Simulation summary

hexagonal HfMoN₂ (space group P6̄)
functional: LDA
DOS near E_F (about ±0.4 eV): 0.208 states/eV per atom

La2HfZrGe2 (space group C2/m)
functional: optB88-vdW
DOS near E_F (about ±0.4 eV): 1.260 states/eV per atom

orthorhombic NiCo (space group Fddd)
functional: LDA
DOS near E_F (about ±0.4 eV): 1.278 states/eV per atom
spin polarization ratio near the Fermi energy: -61.28 %
maximum spin magnetic moment on a single atom: 1.615 μ_B
measured: NiCo (alloy, Fm-3m): ordered moment = 1.8 μB (for Co, neutron diffuse scattering)

trigonal In₆PN₄Sb (space group P3m1)
functional: HSE
DOS near E_F (about ±0.4 eV): 0.109 states/eV per atom

Zr5NbN6 (space group P-6m2)
functional: HSEsol
DOS near E_F (about ±0.4 eV): 0.238 states/eV per atom

orthorhombic MgMnPt₂ (space group Cmmm)
functional: HSE
DOS near E_F (about ±0.4 eV): 0.195 states/eV per atom
spin polarization ratio near the Fermi energy: -10.37 %
maximum spin magnetic moment on a single atom: 4.404 μ_B

orthorhombic SrPdAu₄ (space group Amm2)
functional: LDA
DOS near E_F (about ±0.4 eV): 0.270 states/eV per atom

rhombohedral Ca₂RuZn₃ (space group R3̄m)
functional: vdW-DF-cx
DOS near E_F (about ±0.4 eV): 0.507 states/eV per atom

trigonal TiPt₃S₆Se₂ (space group P3m1)
functional: rVV10
DOS near E_F (about ±0.4 eV): 0.262 states/eV per atom

tetragonal BeAu₂GeO₄ (space group I4̄)
functional: PBEsol+D3
DOS near E_F (about ±0.4 eV): 0.497 states/eV per atom

HfIr2Ga (space group Fmmm)
functional: vdW-DF-cx
DOS near E_F (about ±0.4 eV): 0.231 states/eV per atom

hexagonal niobium monotelluride (space group P6̄m2)
functional: HSE
DOS near E_F (about ±0.4 eV): 0.539 states/eV per atom

monoclinic BaY₂O₃ (space group C2/m)
functional: GGA-PBEsol
DOS near E_F (about ±0.4 eV): 0.356 states/eV per atom
Voigt–Reuss–Hill shear modulus: 77.44 GPa
Hill Young's modulus E_H: 190.1 GPa
highest Γ-point phonon frequency of the simulation cell: 374.3 cm⁻¹
Voigt-Reuss-Hill Poisson ratio ν_VRH: 0.228
aggregate compressional wave velocity V_P: 5.794 km/s

tetragonal Ge₆MoWCo₄ (space group I4/mmm)
functional: HSE
DOS near E_F (about ±0.4 eV): 0.470 states/eV per atom

orthorhombic CaLaZnIn (space group Imm2)
functional: r²SCAN
DOS near E_F (about ±0.4 eV): 0.515 states/eV per atom

Ir6Cu3MgZn2 (space group Cmm2)
functional: HSE
DOS near E_F (about ±0.4 eV): 0.507 states/eV per atom
excess enthalpy over a mechanical mixture of P4mm Ir₂CuZn and P4mm Ir₂CuMg: -9.501 meV/atom